Computed values

Within G0W0@r²SCAN, CsNa2BAs2 (space group I4/mmm) (start: r²SCAN) is found to have a least direct gap by G0W0 from r2SCAN of 3.33 eV and an excess of the least direct gap over the band gap by G0W0 from r2SCAN of 0.20 eV.
Within G0W0@r²SCAN, Li2NbOF5 (space group Cm) is found to have a least direct gap by G0W0 from r2SCAN of 8.02 eV and an excess of the least direct gap over the band gap by G0W0 from r2SCAN of 0.00 eV.
Within G0W0@r²SCAN, Cd3SnSe5 (space group P1) (start: r²SCAN) is found to have a least direct gap by G0W0 from r2SCAN of 1.77 eV and an excess of the least direct gap over the band gap by G0W0 from r2SCAN of 0.00 eV.
MgSrH$_{2}$F$_{2}$ (space group Cmc2$_{1}$, No. 36) (start: r²SCAN) was studied in G0W0@r²SCAN, where its least direct gap by G0W0 from r2SCAN equals 6.66 eV and its excess of the least direct gap over the band gap by G0W0 from r2SCAN equals 0.00 eV.
Within G0W0@r²SCAN, KCdN$_{3}$O$_{6}$ (space group R3, No. 146) is found to have a least direct gap by G0W0 from r2SCAN of 5.72 eV and an excess of the least direct gap over the band gap by G0W0 from r2SCAN of 0.01 eV.
NaRbSe (space group P4/nmm, No. 129) (start: r²SCAN) was studied in G0W0@r²SCAN, where its least direct gap by G0W0 from r2SCAN equals 4.09 eV and its excess of the least direct gap over the band gap by G0W0 from r2SCAN equals 0.06 eV.
Within G0W0@r²SCAN, ZrBaN$_{2}$ (space group P4/nmm, No. 129) (start: r²SCAN) is found to have a least direct gap by G0W0 from r2SCAN of 2.22 eV and an excess of the least direct gap over the band gap by G0W0 from r2SCAN of 0.00 eV. Experimentally, it has a smallest direct gap of 1.99 eV (298 K, diffuse reflectance).
Within G0W0@r²SCAN, GaBr2O4(ClO2) (space group P21/m) is found to have a least direct gap by G0W0 from r2SCAN of 5.21 eV and an excess of the least direct gap over the band gap by G0W0 from r2SCAN of 0.11 eV.
InGeCl3 (space group R3m) was studied in G0W0@r²SCAN, where its least direct gap by G0W0 from r2SCAN equals 2.82 eV and its excess of the least direct gap over the band gap by G0W0 from r2SCAN equals 0.00 eV.
Hg2CdBr2F4 (space group P-3m1) was studied in G0W0@r²SCAN, where its least direct gap by G0W0 from r2SCAN equals 2.86 eV and its excess of the least direct gap over the band gap by G0W0 from r2SCAN equals 0.00 eV.
Within G0W0@r²SCAN, Na$_{4}$Cr$_{2}$O$_{8}$·3H$_{2}$O (space group Fdd2, No. 43) is found to have a least direct gap by G0W0 from r2SCAN of 5.94 eV and an excess of the least direct gap over the band gap by G0W0 from r2SCAN of 0.01 eV.
barium antimonate (BaSb$_{2}$O$_{6}$) (space group P$\bar{3}$1m, No. 162) was studied in G0W0@r²SCAN, where its least direct gap by G0W0 from r2SCAN equals 5.78 eV and its excess of the least direct gap over the band gap by G0W0 from r2SCAN equals 0.13 eV.
MgAgLuS$_{3}$ (space group P3m1, No. 156) (start: r²SCAN) was studied in G0W0@r²SCAN, where its least direct gap by G0W0 from r2SCAN equals 2.61 eV and its excess of the least direct gap over the band gap by G0W0 from r2SCAN equals 0.51 eV.
GeHSeF (space group P21) (start: r²SCAN) was studied in G0W0@r²SCAN, where its least direct gap by G0W0 from r2SCAN equals 1.99 eV and its excess of the least direct gap over the band gap by G0W0 from r2SCAN equals 0.00 eV.
Within G0W0@r²SCAN, TiGeO4 (space group Cmmm) is found to have a least direct gap by G0W0 from r2SCAN of 3.19 eV and an excess of the least direct gap over the band gap by G0W0 from r2SCAN of 0.00 eV.
Within G0W0@r²SCAN, alpha-germanium monotelluride (start: r²SCAN) is found to have a least direct gap by G0W0 from r2SCAN of 1.01 eV and an excess of the least direct gap over the band gap by G0W0 from r2SCAN of 0.25 eV.
Within G0W0@r²SCAN, CdInGaTe4 (space group I-4) (start: r²SCAN) is found to have a least direct gap by G0W0 from r2SCAN of 1.56 eV and an excess of the least direct gap over the band gap by G0W0 from r2SCAN of 0.00 eV.
Ge$_{2}$I$_{3}$Br (space group R$\bar{3}$m, No. 166) (start: r²SCAN) was studied in G0W0@r²SCAN, where its least direct gap by G0W0 from r2SCAN equals 2.79 eV and its excess of the least direct gap over the band gap by G0W0 from r2SCAN equals 0.04 eV.
Within G0W0@r²SCAN, MgNaSb (space group P4/nmm, No. 129) is found to have a least direct gap by G0W0 from r2SCAN of 2.23 eV and an excess of the least direct gap over the band gap by G0W0 from r2SCAN of 0.10 eV.
Ga$_{2}$TeSe$_{2}$ (space group Cc, No. 9) was studied in G0W0@r²SCAN, where its least direct gap by G0W0 from r2SCAN equals 2.33 eV and its excess of the least direct gap over the band gap by G0W0 from r2SCAN equals 0.00 eV.